Simulation summary

Ba2LaCu2CoO7 (Pmmm) by r²SCAN → elongation of the equilibrium crystal habit 1.09, flatness of the crystal's equilibrium form 1.016, fraction of the Wulff shape covered by the predominant {hkl} family 30 %, average surface energy of the equilibrium crystal shape 0.86 J/m², E_f of a 5 nm nanoparticle -2.025 eV/atom, sphericity (Wulff construction) 0.94
GdTeI (Pmmn) by r2SCAN+rVV10 → magnetic moment per atom 0.00 μB/atom
Sr16WSi7O32 (P1), (101) slab by r²SCAN → γ_surf 0.90 J/m²
strontium zincate (Pnma) by HSE → minimum vertical separation between the two lowest conduction bands near the CBM (HSE06, up to 5 eV) 1.38 eV
Cu4TiS4 (I-42m) by HSE → theoretical direct gap E_g^dir 2.79 eV, ρ 4.48 g/cm3, decomposition energy (negative if stable) -63 meV per atom
orthorhombic yttrium trifluoride, Cd substituting for Y by r2SCAN, against HSE06's band edges → defect acceptor level above the valence band edge 2.17 eV, trap depth of the deepest defect level, relative to the nearest band edge 2.17 eV, defect-related photoluminescence (PL) peak energy 5.46 eV, classical barrier for nonradiative carrier capture 2.85 eV
Na2ZnSe2 (Ibam) by r2SCAN+rVV10 → theoretical E_gap 2.54 eV [experiment: band gap 2.9 eV (powder, diffuse reflectance)]
As4Te3S3 (Cm) by r2SCAN+rVV10 → magnetic moment per atom 0.00 μB/atom
Cu2HgGeSeS3 (Cm), Mo on Cu's site by the study of a defect (r2SCAN, against HSE06's band edges) → defect formation energy E_f (E_F at midgap, most favorable chemical potentials) 2.82 eV
Mg3In5 (I4/mmm) by r²SCAN → average surface energy of the equilibrium crystal shape 0.49 J/m², flatness of the crystal's equilibrium form 1, elongation of the equilibrium crystal habit 1.04, sphericity (Wulff construction) 0.93, E_f of a 5 nm nanoparticle -0.003 eV/atom
LaMg11Cd (C2/m), interstitial H atom by r²SCAN → binding energy of a single interstitial H atom 0.18 eV, volume occupied by a single inserted H atom 1.3 Å³, net cell magnetic moment change ΔM for one added H atom 0.00 μ_B
Na3Fe3TiO8 (P2/m) by r2SCAN+U → theoretical direct gap E_g^dir 2.22 eV
Zr30PO12N30 (P1), non-spin-polarized by r²SCAN → cell volume per atom 12.0 Å³/atom
SbSe2 (C2/m) by r2SCAN+rVV10 → magnetic moment per atom 0.00 μB/atom
Nb6OsAl (Pm-3) by r²SCAN → K_0 203 GPa
ScTi9N9 (P-1), (-121) slab by the study of adsorption in BEEF-vdW (on RPBE's structures) → BEEF-vdW error estimate for E_ads(O) 0.45 eV
Sb4Te3 (R-3m) by r2SCAN+D4 → cell volume per atom 32.4 Å³/atom [experiment: volume 31.50 Å³/atom (293 K, diffraction)]
Li3AgSn (R3m) by r2SCAN+rVV10 → shear modulus G 22 GPa, elastic modulus 55 GPa
Heusler Pd2ZrAl (Fm-3m) by r²SCAN → ΔH_f -0.83 eV/atom
SrPdGe3 (I4mm) by r2SCAN+rVV10 → K_0 83 GPa
Li3LaAs2 (P-3m1) by HSE → theoretical E_gap 0.87 eV
Cd2GeTe4 (I-4) by r²SCAN → cell volume per atom 33.8 Å³/atom
CuGeAsTe (R3m), neutral Cu vacancy defect, Cu-rich by r2SCAN+rVV10 → formation energy E_f 0.25 eV
spinel cadmium indium selenide, (100) slab by r2SCAN+rVV10 → γ_surf 0.54 J/m²